DFT results

Q: What does r²SCAN give for TiNb₅Mn₉Sn₄Ge (No. 82)?
A: The net magnetic moment μ is 1.27 μB per atom.

Q: What does HSE give for Cs₆LiTl₅Sn₇ (No. 8)?
A: The calculated smallest direct band-gap energy Eg,dir is 1.32 eV and the calculated Eg^SOC is 1.11 eV.

Task: estimate the r²SCAN result for Ni₃Ge₂ (No. 166).
Answer: volume per atom 12.9 A^3/atom

Task: estimate the r²SCAN result for GdIn2O4 (P21/m).
Answer: theoretical density 7.15 g cm⁻³, E_compound − E_competing phases 56 meV/atom, cohesive energy per atom 5.26 eV/atom and electronic density of states at the Fermi level N(EF) 0.04 per eV per atom

Task: estimate the r²SCAN+U result for Fe₂GeO₅ (No. 2).
Answer: volume per atom 11.1 A^3/atom

Task: estimate the r²SCAN result for WMn3 (Cmcm).
Answer: theoretical density 10.25 g cm⁻³, E_compound − E_competing phases 181 meV/atom, cohesive energy per atom 4.23 eV/atom and electronic density of states at the Fermi level N(EF) 0.74 per eV per atom

Q: What does r²SCAN, quasi-harmonic to first order give for ThScAu₂InSn (No. 115)?
A: The direction-averaged linear expansion coefficient αL(300 K) computed with the r2SCAN functional is 10.0 ppm/K, the mean linear CTE (300–1000 K, r2SCAN) is 10.3 ppm/K, the Grüneisen γ (300 K, r²SCAN) is 1.77 and the r2SCAN thermal pressure coefficient at 300 K is 2.83 MPa/K.

Q: What does r²SCAN give for Cs2AgBi (Cmcm)?
A: The net magnetic moment μ is 0.00 μB per atom.

Q: What does r²SCAN+rVV10 give for SrTeSe₂ (No. 41)?
A: The theoretical density is 5.15 g cm⁻³, the E_compound − E_competing phases is 84 meV/atom and the cohesive energy per atom is 3.60 eV/atom.

Q: What does r²SCAN+rVV10 give for Ni₃GeS₅ (No. 31)?
A: The net magnetic moment μ is 0.00 μB per atom.

Task: estimate the r²SCAN+U result for Mg₂Pd₃Ti₂O₁₂ (No. 10).
Answer: theoretical density 4.68 g cm⁻³ and E_compound − E_competing phases 118 meV/atom

Task: estimate the r²SCAN+U+rVV10 result for MnSnVO₆ (No. 60).
Answer: formation enthalpy -2.08 eV/atom

Task: estimate the r²SCAN result for MgNb (No. 67).
Answer: net magnetic moment μ 0.00 μB per atom

Q: What does r²SCAN give for Ca₂HfNb₄O₉ (No. 123)?
A: The volume per atom is 12.9 A^3/atom.

Task: estimate the r²SCAN+rVV10 result for Y₃RuSb₄ (No. 164) (remark: the magnetic order is undecided).
Answer: largest atomic magnetic moment 0.23 μ_B, Js 0.01 T, absolute spin polarisation at the Fermi level 2 % and energy advantage of parallel spin alignment over the best alternative arrangement 1 meV per magnetic atom

Q: What does r²SCAN give for the (311) facet of Cd₈O₇Te (No. 225) (remark: perhaps lowered by a distortion)?
A: The E_surf is 0.13 J/m^2.

Q: What does r²SCAN+rVV10 give for ScTaO₃S (No. 14)?
A: The formation enthalpy is -3.01 eV/atom.

Q: What does HSE give for cubic PbZrO₃ (No. 221)?
A: The calculated band-gap energy is 3.48 eV.

Q: What does HSE give for beta-SnSe?
A: The calculated smallest direct band-gap energy Eg,dir is 0.72 eV and the calculated Eg^SOC is 0.45 eV.
In experiments on SnSe (Pnma), the band gap is 0.92 eV (single crystal, grown by chemical vapour transport). In experiments on SnSe (orthorhombic layered, Pnma), the smallest direct gap is 1.06 eV (single crystal, 300 K, spectroscopic ellipsometry).

Q: What does r²SCAN+rVV10 give for the (102) facet of Cu₂AuAsS₄ (No. 121) (remark: perhaps lowered by a distortion)?
A: The E_surf is 0.39 J/m^2.

Task: estimate the r²SCAN result for GaMo₃N₅ (No. 157) (remark: the magnetic order is undecided).
Answer: largest atomic magnetic moment 0.18 μ_B, Js 0.01 T, absolute spin polarisation at the Fermi level 37 % and energy advantage of parallel spin alignment over the best alternative arrangement -4 meV per magnetic atom

Q: What does r²SCAN give for Sr₅As₂S₂ (No. 26)?
A: The formation enthalpy is -1.82 eV/atom.

Task: estimate the r²SCAN+U result for Fe₂VO₅ (No. 15).
Answer: largest atomic magnetic moment 3.86 μ_B, Js 0.00 T and energy advantage of parallel spin alignment over the best alternative arrangement -101 meV per magnetic atom

Q: What does r²SCAN give for BeS (No. 186)?
A: The formation enthalpy is -1.22 eV/atom.
As measured, BeS (sphalerite, F-43m) has a formation enthalpy of -56.1 kcal/mol (powder).